| compound | space group | method | net spin moment [μ_B/atom] | observed |
|---|---|---|---|---|
| U2Np3ScP6 | C2/m | DFT (r2SCAN) | 1.4 | - |
| Li2MgHgF8 | Cmmm | DFT (r2SCAN) | 0.0 | - |
| Na2Co2MnO6 | C2/m | r2SCAN+U | 0.3 | - |
| Rb2CuAmCl6 | C2/m | r2SCAN+rVV10 | 0.0 | - |
| CsCo2Cl6 | C2/m | r2SCAN+U+rVV10 | 0.0 | - |
| AcScZn2Al2 | P-3m1 | DFT (r2SCAN) | 0.1 | - |
| Sc2V2O7 | Fd-3m | r2SCAN+U | 0.2 | - |
| SrLaCo2Si2 | P4mm | DFT (r2SCAN) | 0.0 | - |
| Sr2CdIrO6 | P21/c | DFT (r2SCAN) | 0.0 | - |
| NaAg2SbBr8 | P2/m | r2SCAN+rVV10 | 0.1 | - |
| La2Si | P-62m | DFT (r2SCAN) | 0.0 | - |
| Zr3Mn | Immm | DFT (r2SCAN) | 0.0 | - |
| ScNi9Sn2 | P4/mmm | DFT (r2SCAN) | 0.1 | - |
| Ba3ScTi2O8 | P-3m1 | r2SCAN+U | 0.1 | - |
| Fe9Al15O32 | C2 | r2SCAN+U | 0.0 | - |
| ZrNi4Pd | F-43m | DFT (r2SCAN) | 0.2 | - |
| Mn3RuPt12 | P4/mmm | DFT (r2SCAN) | 1.1 | - |
| La8Co3Pd2 | C2/m | DFT (r2SCAN) | 0.0 | - |
| Ni4Pd5 | Immm | DFT (r2SCAN) | 0.6 | - |
| YNp2O6 | P-3m1 | DFT (r2SCAN) | 0.6 | - |
| Ba5Mg3 | P4/mmm | DFT (r2SCAN) | 0.0 | - |
| TiMnP | Pnma | DFT (r2SCAN) | 0.7 | - |
| MnSi | P21/c | DFT (r2SCAN) | 1.0 | MnSi (cubic B20, P213): saturation moment per atom = 0.2 μB (single crystal, SQUID magnetometry) |
| V5Cr4Au | P4/mmm | DFT (r2SCAN) | 0.0 | - |
| ZrCrB4 | Cmmm | DFT (r2SCAN) | 0.0 | - |
| Rb2Hg2CrBr4 | I4/mmm | r2SCAN+rVV10 | 0.0 | - |
| KBa2V2F11 | C2/m | r2SCAN+U | 0.0 | - |
| FeP4O12 | P21 | r2SCAN+U | 0.0 | - |
| Fe2Ni3Ir2 | C2/m | DFT (r2SCAN) | 1.2 | - |
| Rb4CePa3O12 | Im-3m | DFT (r2SCAN) | 0.0 | - |
| LiMnP3O9 | P212121 | r2SCAN+U | 0.0 | - |
| FeNi14Ge | Amm2 | DFT (r2SCAN) | 0.7 | - |